{"formula": "ScTaO4", "sg": "Pnc2", "xc": "mBJ", "median optical excitation energy [eV]": 8.737}
{"formula": "tetragonal Au3In4Sn2", "sg": "I-4m2", "case": "neutral carbon at an interstitial site, 45-atom supercell", "xc": "r²SCAN", "largest host-atom relaxation distance [Å]": 0.564}
{"formula": "PtPdTe3S", "case": "platinum-site nickel in a sheet, 1 out of 4", "xc": "DFT-LDA", "DOS near E_F (about ±0.4 eV) [states/eV per atom]": 0.458}
{"formula": "rhombohedral LiSn3BiTe5", "sg": "R3m", "xc": "LAK", "remark": "doubtful: it includes the strain energy of another functional's geometry", "E_form [eV atom⁻¹]": -0.27}
{"formula": "monoclinic ScBiSb2Se6", "sg": "Cm", "case": "freestanding sheet, 2-layer-thick film", "xc": "MACE-MPA-0+D3(BJ) (machine-learned potential)", "cleavage energy [J m-2]": 0.42}
{"formula": "tetragonal CaPt4P2", "sg": "P42/mnm", "case": "neutral calcium antisite on the platinum site, vs. pure elements, 28 atoms/cell", "xc": "PET-OMAD-S (machine-learned potential)", "E_f [eV]": -0.40}
{"formula": "triclinic ordered GaP0.875As0.125", "sg": "P1", "case": "neutral arsenic antisite on the phosphorus site (site 4 of 7), vs. pure elements, 32 atoms/cell", "xc": "r²SCAN+D4", "remark": "doubtful: it includes the strain energy of another functional's geometry", "E_f [eV]": 0.16}
{"formula": "Ga6AlInAs6Sb2", "sg": "Pm", "xc": "PET-MAD-S 1.6 (machine-learned potential)", "polycrystalline longitudinal sound velocity [km/s]": 4.496, "transverse acoustic velocity v_T in polycrystalline form [km/s]": 2.578, "elastic-constant Debye temperature T_D [K]": 291.6}
{"formula": "hexagonal Mo4GaGeC2", "sg": "P-6m2", "case": "germanium-site antimony, 1 out of 4", "xc": "HSE", "DOS near E_F (about ±0.4 eV) [states/eV per atom]": 0.441}
{"formula": "trigonal Li2NbF6", "sg": "P-31m", "lab value": "volume 10.95 Å³/atom (diffraction)", "xc": "PET-MAD-S 1.6 (machine-learned potential)", "volume per atom [Å3/atom]": 10.6}
{"formula": "YPSe4", "case": "freestanding sheet", "xc": "TASK", "calculated largest gap near E_F [eV]": 2.469, "calculated HOMO-LUMO gap [eV]": 2.469}
{"formula": "orthorhombic ordered Ga0.75Al0.25As", "sg": "Pmm2", "case": "gallium-site germanium (site 2 of 2), 1 out of 12", "xc": "AM05", "remark": "doubtful: it includes the strain energy of another functional's geometry", "ΔE_sub [eV]": 1.42}